Within TASK, Ta2LiRbO6 (Fm-3m) (at 10 GPa) is found to have a calculated bandgap energy of 3.3 eV.

Ni5Co4Fe2Mn (Pmmm) was studied in AM05, where its calculated bandgap energy equals 0.0 eV.

MnP-type platinum monogermanide (Pnma) (+1.6% biaxial strain in the (001) plane, other dimensions held) was studied in LDA, where its calculated bandgap energy equals 0.0 eV. Experiment gives unstrained PtGe (Pnma) a band gap of 0 eV (a metal, no gap).

Within HSE06, γ-trisilicon tetranitride (Fd-3m) (at 20 GPa) is found to have a calculated bandgap energy of 5.0 eV. In the lab, Si3N4 (cubic spinel, Fd-3m) at ambient pressure shows a band gap of 4.8 eV (powder, soft X-ray absorption and emission spectroscopy).

Mn3MgNa2O8 (R-3m) was studied in HSEsol, where its calculated bandgap energy equals 2.9 eV.

Zr2Pb4Sb2O13 (Imm2) (-2.4% uniaxial strain along [100]) was studied in PBE0@PBE, where its calculated bandgap energy equals 3.2 eV.

Within LDA, rutile hafnium(IV) oxide is found to have a calculated bandgap energy of 3.7 eV. Measurements on HfO2 (monoclinic, P21/c) find a band gap of 5.7 eV.

CdZnSeTe (R3m) was studied in HSE06@PBE, where its calculated bandgap energy equals 1.4 eV.

Within PBEsol, NaMgNdHg (F-43m) (+2% uniaxial strain along [001]) (remark: not the ground state) is found to have a calculated bandgap energy of 0.0 eV.

Within r2SCAN, Sn9Si7 (Cm) (+3.6% biaxial strain in the (001) plane) is found to have a calculated bandgap energy of 0.0 eV.

Within HSE06@PBE, Mg8S4Se3Te (P3m1) (+1.5% biaxial strain in the (0001) plane) is found to have a calculated bandgap energy of 2.1 eV.

SnGe6Si3 (Cm) was studied in HSE06@PBE, where its calculated bandgap energy equals 0.7 eV.

Within HSE06, zirconium(IV) oxide (P42/nmc) is found to have a calculated bandgap energy of 5.7 eV. Experimentally, it has a band gap of 5.8 eV (tetragonal).

Within HSE06@PBE, Si4SSe7 (C2) is found to have a calculated bandgap energy of 3.4 eV.

Within LDA (VWN), Cu5Ni4Co (P-6m2) (remark: doubtful) is found to have a calculated bandgap energy of 0.0 eV.

SnGeSiN4 (Pm) (-0.5% uniaxial strain along [100]) was studied in HSE06@PBE, where its calculated bandgap energy equals 3.0 eV.

Within r2SCAN, hcp cobalt metal (+1.6% biaxial strain in the (0001) plane, other dimensions held) is found to have a calculated bandgap energy of 0.0 eV. Experiment gives unstrained Co (P63/mmc) a band gap of 0 eV (a metal, no gap).

Within PBEsol, CoRhFe2 (Cmmm) is found to have a calculated bandgap energy of 0.0 eV.

Within revTPSS, Ti2TaHfO8 (Pmmm) is found to have a calculated bandgap energy of 0.0 eV.

GaAlN2 (Cm) (-1% biaxial strain in the (100) plane) was studied in PBE0@PBE, where its calculated bandgap energy equals 5.1 eV.

InAlN2 (P3m1) was studied in GLLB-SC, where its calculated bandgap energy equals 1.9 eV. As measured, Al0.5In0.5N (alloy, wurtzite, P63mc) has an optical gap of 2.56 eV (film, sputtered on sapphire, degenerate n-type 10^20-10^21 cm-3, Burstein-Moss shifted).

M'-type yttrium orthotantalate (-1.5% biaxial strain in the (100) plane) was studied in HSE06@PBE, where its calculated bandgap energy equals 5.9 eV. Experimentally, YTaO4 (P2/c) has an optical gap of 5.1 eV (at an unstated temperature, from absorption and luminescence, on a powder).

SrTiO3 (Amm2) was studied in GW (G0W0 from PBE), where its calculated bandgap energy equals 3.4 eV. In experiments on SrTiO3 (Pm-3m), the band gap is 3.2 eV (powder, photoelectrochemical photocurrent spectrum).

Within r2SCAN, In2Au4Rb (I4/mcm) is found to have a calculated bandgap energy of 0.0 eV.